DFT results

HISS run on Ba2LaRuO6 (space group R-3) (remark: not the ground state) finished: total magnetic moment per atom = 0.30 μB per atom
PBEsol+SOC run on V2Co3 (space group I4/mmm) finished: total magnetic moment per atom = 0.37 μB per atom
MN15-L run on Sc2CrN3 (space group I4/mmm) (remark: not the ground state) finished: total magnetic moment per atom = 0.50 μB per atom
mBEEF run on CaVNiSb2 (space group F222) finished: total magnetic moment per atom = 0.38 μB per atom
DD-PBE0 run on LiRuF6 (space group P312), under biaxial strain of +2% in the (11-20) plane finished: total magnetic moment per atom = 0.38 μB per atom
DFT (PBEsol) run on Gd3AlO (space group P-4m2) finished: total magnetic moment per atom = 0.00 μB per atom
r2SCAN meta-GGA run on Ta5Fe (space group P4/mmm), +2.4% biaxial strain in the (100) plane finished: total magnetic moment per atom = 0.10 μB per atom
DFT-LDA run on Co2FeGa (space group P4/mmm) finished: total magnetic moment per atom = 1.19 μB per atom [experiment: Co2FeGa (Fm-3m): saturation moment per atom = 1.26 μB]